Computed values

| Compound | Space group | Case | Functional | Remark | Result | measured |
|---|---|---|---|---|---|---|
| YTaN2 | P3m1 | P3m1 order with 25% unlike pairs | MACE-MPA-0 (machine-learned potential) | - | energy relative to the P63/mmc order 162.4 meV/atom | - |
| PbCaZnS3 | Cmcm | - | r²SCAN | - | energy of formation -1.28 eV per atom | - |
| Ni2AuSn4 | R-3m | at 2.5 GPa | r²SCAN | - | density of states within about 0.2 eV of the Fermi level 0.332 states/eV per atom | - |
| 8H-zinc sulphide | - | +2.4% biaxial strain in the (11-20) plane | HSE | - | calculated band gap 3.02 eV | unstrained ZnS (8H, P63mc): band gap = 3.83 eV |
| Ga2Te2ClBr | Cm | - | LDA | doubtful: it includes the strain energy of another functional's geometry | energy of formation -0.65 eV per atom | - |
| ZrPtAu7 | Imm2 | - | GGA-PBEsol | - | elastic Debye temperature 146.7 K | - |
| Y7In2Se3 | C2/m | +1.5% biaxial strain in the (001) plane | LDA | doubtful: the average over energy may be far from the value at the Fermi level itself, and can even change the other way | density of states within about 0.4 eV of the Fermi level 0.887 states/eV per atom | - |
| neptunium trichloride | P6_3/m | - | revM06 | - | calculated band gap 5.27 eV | - |
| C2As2F12N2Te4 | P2_1/c | at 2 GPa | rev-vdW-DF2 | - | mean electron mass 1.41 electron masses | - |
| SbSe2 | C2/m | +1% biaxial strain in the (001) plane | rVV10 | - | volume 28.9 Å³ per atom | - |
| V3NbW2Ag2 | Pmm2 | at 3 GPa | r²SCAN | - | lattice constant a 3.141 Å; lattice constant b 6.344 Å; lattice constant c 6.167 Å; density 11.20 g/cm³; mean distance to the nearest neighbour 2.646 Å; mean distance from the V site to its 14 nearest neighbours 2.883 Å | - |
| Ba2TlNbO6 | I4/m | - | r²SCAN | - | volume 15.0 Å³ per atom | - |
| wurtzite indium phosphide | P6_3mc | - | HSE | - | lattice constant a 4.165 Å; lattice constant c 6.830 Å; density 4.719 g/cm³; mean distance to the nearest neighbour 2.552 Å; shortest distance from P to its first shell of neighbours 2.552 Å; longest distance from P to its first shell of neighbours 2.560 Å | InP (P63mc): a = 4.142, c = 6.801 Å (nanostructure, X-ray diffraction); InP (cubic, F-43m): density = 4.81 g/cm³ (300 K) |
| KYO2 | P6_3/mmc | - | G0W0+BSE | - | refractive index at 589 nm with excitons 1.984 | - |
| SbIn3O6 | P2_1/m | - | TASK | - | calculated smallest direct gap 1.927 eV | - |
| NdNi4Cu | Cmmm | +1.5% biaxial strain in the (001) plane, other dimensions held | PET-OMat-S (machine-learned potential) | - | energy relative to the unstrained cell 5.793 meV/atom; mean in-plane stress, positive in tension 4.207 GPa | - |